Simulation summary

| crystal | symmetry | system | method | remark | result | lab value |
|---|---|---|---|---|---|---|
| Hf3 O8 Rb2 | #2 | - | HSE06 hybrid DFT | without LO-TO splitting | highest optical phonon frequency at Γ 964 cm⁻¹ | - |
| O6 Te1 Tl2 | #150 | temperature: 300, grain: 50 | Boltzmann equation in PET-MAD, on a structure that the potential relaxed and DFT didn't | - | mean LTC in 50 nm grains at 300 K from Boltzmann transport calculations using a machine-learned force field 1.61 W m-1 K-1 | - |
| Ge1 Mn2 Ti1(210) slab | #225 | - | r2SCAN meta-GGA | - | surface energy per unit area 1.6 J m⁻² | - |
| Ca2 Ge1 O7 Te1 | #74 | carriers: both | HSE06 hybrid DFT | - | minimum vertical separation between the two lowest conduction bands near the CBM (HSE06, up to 5 eV) 2.60 eV; hole mass m$_{h}$ along the lowest-mass direction with the HSE06 hybrid functional 1.09 m₀; m$_{h}$* in the heaviest direction (HSE06) 7.95 m₀; assured DOS mass m$_{d}$* for holes from HSE06 3.33 m₀; p-type Fermi surface complexity factor calculated with the HSE06 hybrid functional 2.4; assured hole complexity factor calculated with the HSE06 hybrid functional 2.4 | - |
| Be1 Cu2 Se4 Si1 | #82 | - | r2SCAN meta-GGA | - | cell volume per atom 20 Å³/atom | - |
| Fe1 Gd1 Ni2 | #194 | - | r2SCAN meta-GGA | - | largest local moment 7.28 Bohr magnetons; J$_{s}$ 0.77 T; magnitude of the spin polarisation P at the Fermi energy 33 %; energy change from FM to the most stable non-FM ordering -45 meV per magnetic atom | - |
| Ba1 Cu2 O4 | #65 | start: r²SCAN | G0W0 from r2SCAN | - | minimum direct band gap E$_{g}$ (G0W0 on r2SCAN) 2.98 eV; minimum direct gap minus fundamental gap from G0W0 on top of r2SCAN 0.34 eV | - |
| bixbyite Tm$_{2}$O$_{3}$ | - | - | HSE06 hybrid DFT | - | cell volume per atom 14 Å³/atom | volume 14.43 Å³/atom (diffraction) |